Crystal & Space group & System & Functional & Remark & Result & expt. \\
\hline
Au4Zr2Se3S3 & Cm & - & r²SCAN & - & cell volume per atom 25.3 Å3/atom & - \\
InAl2N3 & I-4m2 & -3% uniaxial strain along [110] & r²SCAN & - & wavenumber of the lowest-lying optical phonon at the Brillouin zone centre (negative if imaginary) 158.7 cm⁻¹; mean phonon thermal conductivity κ_ph at a temperature of 300 K 101.0 W/m·K; in-plane (⊥ c) lattice thermal conductivity at room temperature 124.7 W/m·K; average lattice thermal conductivity of the isotopically pure crystal at room temperature 101.7 W/m·K & - \\
SiSeS & I2₁2₁2₁ & - & GGA-PBEsol & - & bulk modulus K 25 GPa & - \\
hexagonal-diamond germanium & - & ε_[11̄00] = -1%, uniaxial & Tersoff (force field) & - & total energy per atom referenced to zero strain 1.020 meV atom⁻¹; applied uniaxial stress (σ > 0 for tension) -1.443 GPa & - \\
α-SnS & Pnma & at 4 GPa & r²SCAN & - & wavenumber of the lowest-lying optical phonon at the Brillouin zone centre (negative if imaginary) 44.76 cm⁻¹; mean phonon thermal conductivity κ_ph at a temperature of 300 K 3.001 W/m·K; average lattice thermal conductivity of the isotopically pure crystal at room temperature 3.074 W/m·K & SnS (Pnma) at ambient pressure: thermal conductivity = 3.03 W/(m K) (single crystal, 298 K, lattice part, before Se alloying) \\
indium dibromide & C2/m & - & r2SCAN+D3(BJ) & without LO-TO splitting & highest-frequency Γ mode without LO–TO splitting 245 cm⁻¹ & - \\
In₃Se & R3̄m & - & LAK & - & E_f -0.29 eV per atom & - \\
Mg₅Cu & P6̄2m & - & vdW-DF3-opt1 & - & E_f 0.02 eV per atom & - \\
LuGa3Al2 & P-3m1 & - & MACE-MPA-0 (machine-learned potential) & - & arithmetic mean of the Voigt and Reuss shear moduli 19.75 GPa; E_Hill 54.09 GPa; elastic tensor component C11 100.2 GPa; elastic tensor component C12 63.41 GPa; elastic tensor component C13 49.32 GPa; elastic tensor component C33 98.14 GPa & - \\
SrTiPt2Ga & I-4m2 & -1.5% biaxial strain in the (001) plane, other dimensions held & PET-OMAD-S (machine-learned potential) & without LO-TO splitting & highest-frequency Γ mode without LO–TO splitting 256 cm⁻¹ & - \\
CuHg2GaTeSe2S & P1 & - & PET-OMat-S (machine-learned potential) & - & cell volume per atom 26.9 Å3/atom & - \\
rock-salt NbC & Fm-3m & +2% biaxial strain in the (110) plane & LDA & - & cell volume per atom 11.3 Å3/atom & unstrained NbC (Fm-3m): volume = 11.16 Å³/atom (diffraction) \\
Ti3STe5 & P3m1 & - & rVV10 & - & bulk modulus K 32 GPa & - \\
Ca₄La₄IrRu & I4/mmm & - & GGA-PBEsol & - & E_f -0.17 eV per atom & - \\
cadmium selenide & R3m & ε_[11̄00] = -3%, uniaxial & Stillinger-Weber (force field) & - & cell volume per atom 27.3 Å3/atom & unstrained CdSe (P63mc): volume = 28.05 Å³/atom (diffraction) \\
Y₃In₂Ag & P3̄m1 & - & PET-OMAD-S (machine-learned potential) & - & transverse sound velocity v_t of the polycrystalline aggregate 1.420 km s⁻¹; Debye characteristic temperature from elastic data 164.0 K & - \\